First-principles data

r²SCAN+D4 predicts that Ge2S3Br2 [P-3] has an atomic volume of 29.4 Å^3/atom.

r2SCAN meta-GGA predicts that Y2Co3Si8 [I4mm] has a net magnetic moment μ of 0.00 μ_B/atom.

HSE06 hybrid DFT predicts that ordered ZrBr1.5Cl1.5 [P-62m] has a theoretical E_g (direct) of 1.12 eV.

HSE06+D3 predicts that ordered Hf0.5Ti0.5S3 [Pm] has an atomic volume of 18.5 Å^3/atom.

r2SCAN meta-GGA gives Cu2ScSnSe4 [Pm] (no spin) a formation energy from the elements of -0.77 eV atom⁻¹.

r2SCAN meta-GGA predicts that scheelite-type CsTcO4 has a theoretical E_gap of 4.02 eV.

r2SCAN meta-GGA predicts that Tl2PdSe2 [Immm] has a net magnetic moment μ of 0.00 μ_B/atom.

PBE force theorem gives MnO [Pmn21] (transition: Néel) a Curie–Weiss temperature from the magnetic force theorem of -1816 K, a magnon bandwidth W (force theorem) of 155 meV and a magnon velocity from the magnetic force theorem of 31.1 km s⁻¹. In experiments on MnO (fcc, Fm-3m), the Curie-Weiss temperature is -610 K.

r2SCAN meta-GGA gives V4Co11Si5 [I4/m] a largest site-resolved magnetic moment of 1.71 Bohr magnetons, a saturation magnetization of 0.79 T, an abs(P(E_F)) of 100 % and an E(lowest non-FM order) − E(FM) of 71 meV per magnetic atom.

r²SCAN+rVV10 predicts that Cu2F5 [C2/c] has a density of 4.86 g/cm³ and an atomisation energy per atom of 3.57 eV atom⁻¹.

r²SCAN+U predicts that Ni5O4(SO4)2 [C2/m] (remark: the magnetic order is undecided) has a net magnetic moment μ of 0.00 μ_B/atom.

DFT (PBE) gives LaIr2B2 [Fddd] a G of 54.3 GPa and an E-modulus of 148 GPa.

r2SCAN meta-GGA gives Mn4FeCo2 [P4/nmm] a density of 7.48 g/cm³, an atomisation energy per atom of 4.02 eV atom⁻¹ and a density of states at the Fermi level of 0.34 per eV per atom.

r2SCAN meta-GGA gives CsSH [Pnma] an atomic volume of 26.4 Å^3/atom.

LAK predicts that NaZnP [P4/nmm] has a net magnetic moment μ of 0.00 μ_B/atom.

r²SCAN+rVV10 predicts that rocksalt MnN has a largest site-resolved magnetic moment of 3.28 Bohr magnetons, a saturation magnetization of 0.00 T, an abs(P(E_F)) of 0.0 % and an E(lowest non-FM order) − E(FM) of -122.4 meV per magnetic atom. Measurements on MnN (theta-MnN, tetragonally distorted NaCl type, I4/mmm) find an ordered moment of 3.3 μB (for Mn, 300 K, neutron powder diffraction).

r2SCAN meta-GGA predicts that Li3Ir3In2 [Pn-3m] (no spin) has an atomic volume of 14.9 Å^3/atom.

DFT (PBE) predicts that TlCrS2 [Cm] has a net magnetic moment μ of 0.00 μ_B/atom. Experiment gives TlCrS2 (phase not stated) a saturation moment per atom of 0.497 μB (powder, 3 K).

r2SCAN meta-GGA predicts that AgAl5S8 [F-43m] has an optical permittivity ε_opt of 5.95, a frequency of the lowest-lying optic mode at the zone centre of 95 cm^-1 and a top of the phonon spectrum at Γ with the LO–TO correction applied of 483 cm^-1.

r2SCAN meta-GGA gives TiMnGa [P-62m] an atomic volume of 15.3 Å^3/atom.

DFT (PBE) gives Ir5Pt4Pb [P4/mmm] a theoretical E_gap of 0.00 eV.

r²SCAN+U gives K2UCmO6 [I4/mmm] a formation energy from the elements of -2.87 eV atom⁻¹.

r2SCAN meta-GGA predicts that Fe4IrPtSi2 [P-4m2] has a formation energy from the elements of -0.35 eV atom⁻¹.

r²SCAN+rVV10 predicts that TlPbBr3 [Cmcm] has a G of 8 GPa and an E-modulus of 21 GPa.